Calculated properties

Task: estimate the PBE+D3(BJ) result for ordered MgI₁.₂₅Br₀.₇₅ (space group No. 8).
Answer: bulk modulus B 18 GPa

Q: What does PET-OMat-S+D3(BJ) (machine-learned potential) give for MoS₃Se₃W₂ (space group No. 8)?
A: The bulk modulus B is 56 GPa.

Q: What does SevenNet-l3i5 (machine-learned potential) give for Ge₂Si₃Sn (space group No. 156)?
A: The bulk modulus B is 67 GPa.

Q: What does MACE-MPA-0+D3(BJ) (machine-learned potential) give for BiSb3Te6 (space group Pm)?
A: The bulk modulus B is 38 GPa.
In experiments on BiSb3Te6 (alloy, R-3m), the bulk modulus is 39 GPa (ultrasonic pulse-echo).

Q: What does rigid-ion Morse (force field) give for Ge₂O₆Sn (space group No. 5)?
A: The bulk modulus B is 10 GPa.

Q: What does SevenNet-l3i5 (machine-learned potential) give for fcc silver?
A: The bulk modulus B is 93 GPa.
As measured, Ag (Fm-3m) has a bulk modulus of 103.6 GPa (single crystal, from (C11+2C12)/3, ultrasonic).

Q: What does PBE give for corundum-type In2O3 (space group R-3c)?
A: The bulk modulus B is 150 GPa.
Experiment gives it a bulk modulus of 215.1 GPa (hexagonal).

Task: estimate the PET-OMat-S+D3(BJ) (machine-learned potential) result for BiSbTe2Se (space group R3m).
Answer: bulk modulus B 36 GPa

Q: What does MACE-MPA-0 (machine-learned potential) give for FeNi₂Pd₂Pt (space group No. 5)?
A: The bulk modulus B is 190 GPa.

Task: estimate the PBEsol result for Al₄Ga₃Tl (space group No. 166).
Answer: bulk modulus B 61 GPa

Q: What does GFN1-xTB (tight binding) give for ordered Al₀.₇₅In₀.₂₅P (space group No. 215)?
A: The bulk modulus B is 69 GPa.

Task: estimate the PET-OMat-S (machine-learned potential) result for AlCoNiRu (space group No. 216).
Answer: bulk modulus B 188 GPa